DFT results

- ordered In0.5Al0.5Sb (space group P-4m2, #115), at 4 GPa: MACE-MPA-0+D3(BJ) (machine-learned potential) (remark: without LO-TO splitting) top zone-centre optical mode 326 cm-1
- double perovskite MgPb2TeO6 (space group Fm-3m, #225), -0.5% biaxial strain in the (001) plane: DFT (PBE) density 8.408 g/cm³, average nearest-neighbor distance 2.136 Å, shortest bond length from Pb to its first coordination sphere 2.841 Å, d_max from Pb to its first coordination shell 2.854 Å, relative change in the (001) interplanar spacing 0.440 %
- ordered CrW0.5Mo0.5S4 (space group P3m1, #156), on the lattice of V2WMoS8: PBE+D3(BJ) (remark: doubtful) calculated E_g 0.00 eV
- HfPd2 (space group I4/mmm, #139): DFT (r2SCAN) lowest optical-branch frequency at the BZ center (negative for an imaginary mode) 133.4 cm-1
- monoclinic InSe (space group C2/m), at 0.5 GPa: PBE+D3(BJ) (remark: doubtful: this method may have relaxed the cell to another structure than the given one) V/N 24.5 A^3/atom
- In4NP2As (space group R3m, #160): DFT (PBE) calculated E_g 0.00 eV
- CoTi2 (space group Fm-3m, #225): DFT (PBE) V/N 16.2 A^3/atom [experiment: CoTi2 (Fd-3m): volume = 12.70 Å³/atom (diffraction)]
- SnHf5N8 (space group F-43m, #216): vdW-DF-cx (remark: doubtful: it includes the strain energy of another functional's geometry) formation energy per atom -1.72 eV atom⁻¹
- Cd2ZnS2Se (space group I-4m2, #119), +1% biaxial strain in the (001) plane: Stillinger-Weber (force field) E_strained − E_unstrained 1.660 meV atom⁻¹, mean in-plane stress σ_∥ (positive = tensile) 1.100 GPa
- ordered Sn0.25Si0.75 (space group Cmcm, #63), on the lattice of GeSi3: PET-OMat-S (machine-learned potential) G_VRH 40.52 GPa, polycrystalline Young's modulus (Hill) 108.6 GPa, Poisson's ratio (Voigt–Reuss–Hill average) 0.341, isotropic aggregate V_P 6.483 km s⁻¹, transverse acoustic velocity v_T in polycrystalline form 3.188 km s⁻¹, Debye temperature derived from elastic moduli 385.4 K
- PbCd2SSe2 (space group P-3m1, #164): WC C11 107.1 GPa, C12 48.42 GPa, C33 104.5 GPa
- arsenopyrite iron arsenic sulfide, -1% biaxial strain in the (100) plane: PET-MAD-S 1.6 (machine-learned potential) V/N 14.0 A^3/atom [experiment: unstrained FeAsS (P21/c): volume = 14.62 Å³/atom (diffraction)]
- rutile-type zirconia, -0.75% biaxial strain in the (001) plane: DFT (PBEsol) (remark: without LO-TO splitting) top zone-centre optical mode 782 cm-1 [experiment: unstrained ZrO2 (monoclinic, P21/c): highest zone-centre phonon = 757 cm⁻¹ (highest Raman-active mode, Raman spectroscopy)]
- yttrium chloride, atomically thin sheet, -1.5% biaxial strain in its plane: DFT (PBE) IP 8.36 eV
- ordered Ge0.875Si0.125 (space group Amm2, #38), +2.25% shear strain between [001] and [100]: PET-OMAD-S (machine-learned potential) E_strained − E_unstrained 1.830 meV atom⁻¹, shear stress 1.162 GPa
- Ti4Si3Ge (space group P2/m), at 10 GPa: DFT (PBE) V/N 14.1 A^3/atom
- ordered Sc0.8Al0.2N (space group R-3m, #166), -3.6% biaxial strain in the (0001) plane: PET-MAD-S 1.6 (machine-learned potential) V/N 10.0 A^3/atom
- HfSiC2 (space group P63mc): vdW-DF-cx hole conductivity effective mass (directional harmonic mean) 0.415 m_0
- Zn3SSe2 (space group I-4m2, #119), -3% uniaxial strain along [001], other dimensions held: DFT (PBEsol) (remark: without LO-TO splitting) top zone-centre optical mode 303 cm-1
- WMoTe4, sheet, +0.8% biaxial strain in its plane: DFT (r2SCAN) (remark: without LO-TO splitting) top zone-centre optical mode 282 cm-1
- TiCoAl2 (space group P3m1): SevenNet-l3i5 (machine-learned potential) (remark: doubtful: it relaxed to a cell whose proportions differ from the given one's by over 8%) G_VRH 33.30 GPa, polycrystalline Young's modulus (Hill) 91.63 GPa, C11 144.2 GPa, C12 107.8 GPa, C13 97.94 GPa, C33 230.8 GPa
- WMo2TiSe8 (space group P-6m2, #187): PBE+D3(BJ) V/N 20.0 A^3/atom
- 4H-ZnS (space group P63mc), +1.6% biaxial strain in the (0001) plane: MACE-MPA-0+D3(BJ) (machine-learned potential) V/N 19.9 A^3/atom [experiment: unstrained ZnS (4-layer polytype, P63mc): volume = 19.81 Å³/atom (diffraction)]
- Ni3GaBi (space group P-6m2, #187): MACE-MPA-0 (machine-learned potential) lowest optical-branch frequency at the BZ center (negative for an imaginary mode) 39.83 cm-1
- CoPt2Al2 (space group Imm2): DFT (PBE) formation energy per atom -0.49 eV atom⁻¹
- VSnSe4 (space group P2/m, #10), -4.5% uniaxial strain along [010], other dimensions held: DFT (LDA) average DOS within approximately ±0.4 eV of the Fermi level 0.537 states/eV per atom, maximum local spin moment 0.775 Bohr magnetons
- Li2ZnVO4 (space group P-6m2): PET-OMat-S (machine-learned potential) lowest optical-branch frequency at the BZ center (negative for an imaginary mode) 61.94 cm-1
- rutile NiF2 (space group P42/mnm), +0.8% biaxial strain in the (001) plane: DFT (r2SCAN) (remark: doubtful) calculated E_g 2.97 eV [experiment: unstrained NiF2 (P42/mnm): band gap = 9.0 eV]
- WVO4 (space group P2_1/c, #14), no spin: vdW-DF-cx average DOS within approximately ±0.4 eV of the Fermi level 0.553 states/eV per atom, energy relative to the ferromagnetically initialized configuration 21.65 meV per V atom
- sodium ferrite (space group C2/m, #12), -1% biaxial strain in the (100) plane: SCAN magnetization M 0.00 μB/atom [experiment: unstrained NaFeO2 (R-3m): saturation moment per atom = 1.25 μB (in a saturating field, pulsed-field magnetization to 25 T)]
- ordered WS0.5Se1.5, atomically thin sheet: PBE0@PBE calculated smallest direct gap 2.693 eV
- SrGeTeS6 (space group P-31c, #163): DFT (r2SCAN) formation energy per atom -0.47 eV atom⁻¹